orthorhombic Li₄Ba₆Sr₆Ag₂Sc₆Hf₃O₂₄Te₆ in #71 by HSE06 → computed band gap 3.06 eV
cubic La₄Rh₃ in #220 by r²SCAN → computed band gap 0.00 eV
monoclinic NaCuReCl₆ in #4 by HSE06 → computed band gap 2.47 eV
2H-molybdenum(IV) selenide in #194 by DD-r2SCANH with spin-orbit coupling → computed band gap 1.35 eV [lab value: band gap = 1.2 eV (single crystal, optical absorption)]